{"formula": "Zn2SeTe", "sg": "Pm", "case": "Pm order with 44% unlike pairs", "xc": "DFT (PBEsol)", "mean atomic volume [A^3/atom]": 25}
{"formula": "zinc blende gallium mononitride", "sg": "No. 216", "xc": "optB88-vdW", "Hill-averaged Poisson ratio": 0.254, "hardness (Vickers, empirical estimate) [GPa]": 14.28, "longitudinal acoustic velocity (polycrystalline average) [km/s]": 6.998, "vt (polycrystal) [km/s]": 4.021, "elastic-constant Debye temperature TD [K]": 582.6, "experiment": "Knoop hardness = 1830 kgf/mm² (zincblende); GaN (P63mc): Poisson's ratio = 0.18 (single crystal, 298 K), longitudinal speed of sound = 7.799 km/s (single crystal, average of measured single-crystal elastic constants), transverse speed of sound = 4.44 km/s (from the single-crystal elastic constants); GaN (wurtzite, P63mc): Debye temperature = 600 K"}
{"formula": "rhombohedral CuGaOSe", "sg": "No. 160", "xc": "DFT (PBEsol)", "density of states within about 0.2 eV of the Fermi energy [states/eV per atom]": 0.394, "average Fermi velocity [10⁵ m/s]": 3.047}
{"formula": "In3GaSe2S2", "sg": "P3m1", "case": "-3% biaxial strain in the (0001) plane", "xc": "PBE+D3(BJ)", "E(ε) − E(0) [meV atom⁻¹]": 14.78, "mean biaxial stress (tension positive) [GPa]": -3.056}
{"formula": "W4AlN5", "sg": "I4/m", "case": "at 3 GPa", "xc": "PET-OMat-S (machine-learned potential)", "mean atomic volume [A^3/atom]": 10}
{"formula": "α′-CoFe", "case": "at 1.5 GPa", "xc": "DFT (LDA)", "density of states within about 0.2 eV of the Fermi energy [states/eV per atom]": 0.935, "average Fermi velocity [10⁵ m/s]": 3.111, "spin polarisation in the vicinity of the Fermi level [%]": -65.84, "maximum spin magnetic moment on a single atom [μ_B]": 2.522, "experiment": "CoFe (Pm-3m) at ambient pressure: ordered moment = 2.9 μB (for Fe, ordered alloy, neutron diffraction and magnetometer)"}
{"formula": "orthorhombic CoCu", "sg": "No. 65", "xc": "EAM (force field)", "VRH shear modulus G [GPa]": 61.16, "E_VRH [GPa]": 160.1, "Hill-averaged Poisson ratio": 0.309, "longitudinal acoustic velocity (polycrystalline average) [km/s]": 4.989, "vt (polycrystal) [km/s]": 2.624, "elastic-constant Debye temperature TD [K]": 387.6}
{"formula": "cubic CuPt7", "sg": "No. 225", "xc": "PET-OMAD-S (machine-learned potential)", "mean atomic volume [A^3/atom]": 15, "experiment": "volume = 14.77 Å³/atom (diffraction)"}
{"formula": "Ca2Cd2AlAs", "sg": "P-6", "case": "+1% biaxial strain in the (0001) plane, other dimensions held", "xc": "DFT (PBEsol)", "density of states within about 0.4 eV of the Fermi energy [states/eV per atom]": 0.295, "E(ε) − E(0) [meV atom⁻¹]": 1.320, "mean biaxial stress (tension positive) [GPa]": 1.098}
{"formula": "trigonal LaGd3S6", "sg": "No. 156", "xc": "HSEsol", "magnetic moment per atom [μB per atom]": 2.1}
{"formula": "monoclinic ordered Ge0.625Si0.375", "sg": "No. 8", "case": "-2% uniaxial strain along [010]", "xc": "DFT (PBE)", "theoretical bandgap [eV]": 0.0}
{"formula": "monoclinic Mn3Cd3O8", "sg": "No. 12", "case": "-0.75% uniaxial strain along [010]", "xc": "DFT (PBEsol)", "maximum spin magnetic moment on a single atom [μ_B]": 3.594, "E(ε) − E(0) [meV atom⁻¹]": 0.258, "axial stress under uniaxial loading (tensile positive) [GPa]": -0.736}
{"formula": "CuPt-type In0.5Al0.5P", "case": "-4.5% biaxial strain in the (0001) plane, other dimensions held", "xc": "TPSS", "E(ε) − E(0) [meV atom⁻¹]": 58.26, "mean biaxial stress (tension positive) [GPa]": -9.529}
{"formula": "orthorhombic ordered GaP0.4As0.4Sb0.2", "sg": "No. 44", "xc": "PET-MAD-S 1.6 (machine-learned potential)", "elastic-constant Debye temperature TD [K]": 337.6}
{"formula": "tetragonal Ti2CoCu", "sg": "No. 123", "xc": "EAM (force field)", "mean atomic volume [A^3/atom]": 14}
{"formula": "Ti3Se4Te2", "sg": "P-3m1", "xc": "PBE+D3(BJ)", "density of states within about 0.2 eV of the Fermi energy [states/eV per atom]": 0.394}